Formula	Symmetry	Case	Theory	Remark	Result	lab value
MgBr2(0001)/Ca2AsI(0001) junction	-	-	r²SCAN+rVV10	-	work of separation 0.104 J m⁻²; minimum atom–atom distance between film and substrate 3.69 angstrom; interfacial dipole energy 0.0437 eV	-
AlN(0001)A on top of Zn2SnO4(101) [spinel (111)]	-	-	r²SCAN+rVV10 with HSE06 band edges	-	E_v(AlN) - E_v(Zn2SnO4) 1.36 eV; E_c(AlN) - E_c(Zn2SnO4) 4.19 eV	-
KF(100) on top of AlInP2(001) [zincblende (100)]	-	-	r²SCAN+rVV10 with HSE06 band edges	-	E_v(KF) - E_v(AlInP2) -4.62 eV; E_c(KF) - E_c(AlInP2) 1.59 eV	-
Fddd TiGe2(111) on P63mc AlN(10-10)	-	-	r²SCAN+rVV10	this method failed a lab check: work of separation	work of separation 1.41 J m⁻²	-
Cd0.875Zn0.125Se/Mg0.625Cd0.375Se heterojunction, coherently strained to (001)-oriented Cd0.875Zn0.125Se	-	-	HSE06+SOC	-	E_c(Mg0.625Cd0.375Se) - E_c(Cd0.875Zn0.125Se) 0.663 eV; E_v(Cd0.875Zn0.125Se) - E_v(Mg0.625Cd0.375Se) 0.423 eV; theoretical energy gap of Cd0.875Zn0.125Se 1.45 eV; theoretical energy gap of Mg0.625Cd0.375Se 2.54 eV	-
Fe2Co6H	Fm-3m	-	r2SCAN	-	volume 10.1 Å³/atom	-
TiW(111) [bcc (111)]/CdCl2(0001) junction	-	-	r²SCAN+rVV10	-	minimum atom–atom distance between film and substrate 2.44 angstrom; interfacial dipole energy -0.455 eV	-
Al(110)/KZnF3(110) junction, coincidence cell 2	-	-	r²SCAN+rVV10	this method failed a lab check: work of separation	work of separation 1.26 J m⁻²	-
cinnabar mercury(II) telluride	-	-	r²SCAN+rVV10	-	shear elastic modulus 14 GPa; Young's modulus of elasticity 36 GPa	HgTe (F-43m): shear modulus 14.7 GPa, Young's modulus 39.4 GPa (290 K, Hill average from single-crystal stiffnesses)
R-3m Sb2Te3(0001) on Fm-3m Mg2Sn(111)	-	-	r²SCAN+rVV10	-	work of separation 0.475 J m⁻²; minimum atom–atom distance between film and substrate 2.96 angstrom; interfacial dipole energy 0.665 eV	-
monoclinic HfZrO4(001) [ferroelectric hafnia (100)] on top of Zr3GeO8(001)	-	-	r²SCAN+rVV10 with HSE06 band edges	-	E_v(HfZrO4) - E_v(Zr3GeO8) 0.208 eV; E_c(HfZrO4) - E_c(Zr3GeO8) 0.212 eV	-
Ar(111) on top of Ca3AsN(100)	-	-	r²SCAN+rVV10 with HSE06 band edges	-	E_v(Ar) - E_v(Ca3AsN) -9.19 eV; E_c(Ar) - E_c(Ca3AsN) -0.410 eV	-
Ca4Pb3Sn	P4/mmm, no. 123	partner: GaN(10-10)	r²SCAN+rVV10 with HSE06's edges	-	electron Schottky barrier in contact with GaN(10−10) from r2SCAN+rVV10 using HSE06 band edges 1.40 eV; p-type Schottky barrier height on GaN(10−10) (r2SCAN+rVV10 with HSE06 band edges) 1.85 eV	-
Sc6Al2O (111)	Fm-3m, no. 225	-	r2SCAN	-	surface energy 1.23 J m⁻²	-
LiOH(001)/Sr4As2O(001) junction	-	-	r²SCAN+rVV10	-	work of separation 0.828 J m⁻²; minimum atom–atom distance between film and substrate 2.34 angstrom; interfacial dipole energy -1.86 eV	-
Fm-3m LaH2(111) on Fm-3m MgO(100)	-	-	r²SCAN+rVV10	-	minimum atom–atom distance between film and substrate 2.11 angstrom; interfacial dipole energy 0.539 eV	-